First-principles data

We ran vdW-DF-cx on cesium lead fluoride in R3c and found that its average volume per atom is 22.2 Å³/atom. In the lab, CsPbF3 (R3c) shows a volume of 21.84 Å³/atom (diffraction).

We ran PBE+D3(BJ) on BaSnO2Te in P4/mmm and found that its average volume per atom is 22.4 Å³/atom.

When cubic barium titanate is calculated with PET-MAD-S 1.6 (machine-learned potential), the average volume per atom is 12.7 Å³/atom. Measurements on it find a volume of 13.14 Å³/atom (298 K, diffraction).

When AuSbO2 in P4mm is calculated with SevenNet-l3i5 (machine-learned potential), the average volume per atom is 14.9 Å³/atom.

When TbNi4Si in Cmmm ((001)-plane biaxial strain: +0.5%) is calculated with PBE, the average volume per atom is 13.8 Å³/atom.

When SnGeO4 in P-3m1 (-2% biaxial strain in the (0001) plane) is calculated with LDA, the average volume per atom is 11.7 Å³/atom.

When In4P3As in Amm2 (ε_[001] = -2%, uniaxial) is calculated with PBEsol, the average volume per atom is 25.9 Å³/atom.

When Mg3Zn2O5 in C2/m (+1.6% biaxial strain in the (001) plane) is calculated with PET-OMAD-S (machine-learned potential), the average volume per atom is 9.7 Å³/atom.

When InAl2As3 in I-4m2 is calculated with LDA, the average volume per atom is 24.0 Å³/atom.

We ran PBE on B1 yttrium phosphide and found that its average volume per atom is 22.8 Å³/atom. In experiments on it, the volume is 22.57 Å³/atom (diffraction).

When B20 cobalt monosilicide is calculated with MACE-MPA-0 (machine-learned potential), the average volume per atom is 10.7 Å³/atom.

We ran LDA on B27 titanium monosilicide (ε_[010] = +1%, uniaxial) and found that its average volume per atom is 14.2 Å³/atom.

We ran PBEsol on Ga2NP in P3m1 (under an applied pressure of 10 GPa) and found that its average volume per atom is 14.4 Å³/atom.

We ran SevenNet-l3i5 (machine-learned potential) on Ni2SbBr in P-6m2 (under an applied pressure of 10 GPa) and found that its average volume per atom is 15.9 Å³/atom.

When Na2PO8Cl in P3 is calculated with RPBE (remark: doubtful: it relaxed to a cell whose proportions differ from the given one's by over 8%), the average volume per atom is 24.0 Å³/atom.

We ran rVV10 on ScGe2GaS5 in P3m1 and found that its average volume per atom is 20.7 Å³/atom.

We ran MACE-MPA-0+D3(BJ) (machine-learned potential) on InGaSSe in R3m ((0001)-plane biaxial strain: +0.8%) and found that its average volume per atom is 26.5 Å³/atom.

We ran PBEsol on Al4PAs3 in Pmm2 and found that its average volume per atom is 22.3 Å³/atom.

When Na2CuBr3 in P-3m1 is calculated with PBEsol, the average volume per atom is 23.0 Å³/atom.

We ran LDA on Mg3Cd4HgSe8 in Pm (+2% biaxial strain in the (010) plane) and found that its average volume per atom is 26.9 Å³/atom.

When Sr2PtSeO6 in C2/m is calculated with PBE, the average volume per atom is 15.7 Å³/atom.

When InGaAl2P4 in Pm (ordering with Pm symmetry, 46% of pairs unlike) is calculated with LDA, the average volume per atom is 21.1 Å³/atom.

We ran rigid-ion Morse (force field) on Sr2TiSnO6 in P4/m ((110)-plane biaxial strain: -2.25%) (remark: doubtful) and found that its average volume per atom is 12.4 Å³/atom.

When Ga4Al2P3Sb3 in P-4m2 (ε_[110] = -2.4%, uniaxial) is calculated with PBE, the average volume per atom is 24.9 Å³/atom.

When alpha-lithium iron phosphate (ε_[100] = +0.5%, uniaxial) is calculated with PBEsol (remark: not the ground state), the average volume per atom is 10.2 Å³/atom. Experimentally, unstrained LiFePO4 (Pnma) has a volume of 10.40 Å³/atom (293 K, diffraction).

We ran r2SCAN on Mg2YSbO2 in I4/mmm (under an applied pressure of 4 GPa) and found that its average volume per atom is 15.8 Å³/atom.

When LaSbTe in P4/nmm ((110)-plane biaxial strain: +1.6%) is calculated with PET-OMat-S (machine-learned potential), the average volume per atom is 32.3 Å³/atom.

We ran PBE on Cd3SeTe2 in P3m1 (ordering with P3m1 symmetry, 17% of pairs unlike) and found that its average volume per atom is 34.2 Å³/atom.

When InAgO in P4/mmm is calculated with r2SCAN, the average volume per atom is 17.4 Å³/atom.

We ran LDA on PbSnBr2I2 in R3m and found that its average volume per atom is 35.0 Å³/atom.

When Si11GeN16 in P1 (ε_[001] = -2%, uniaxial) is calculated with r2SCAN, the average volume per atom is 10.5 Å³/atom.

When scandium aluminate in R32 is calculated with rigid-ion Morse (force field), the average volume per atom is 10.1 Å³/atom. Measurements on ScAlO3 (Pnma) find a volume of 9.30 Å³/atom (293 K, diffraction).